Calculated properties

Formula & Space group & System & measured & Theory & Computed electronic band gap [eV] \\
\hline
Mg3Sn5O8 & P4mm & - & - & PBEsol+D3 & 0.96 \\
InAl2P3 & I-4m2 & lattice fixed to that of InAl2As3 & - & GW (G0W0 from PBE) & 2.28 \\
RbBi2 & Fd-3m & -1% biaxial strain in the (001) plane & unstrained RbBi2 (Fd-3m): band gap = 0 eV (a metal, no gap) & DFT-PBEsol & 0.00 \\
PbSrRu2O6 & Amm2 & - & - & SCAN & 0.00 \\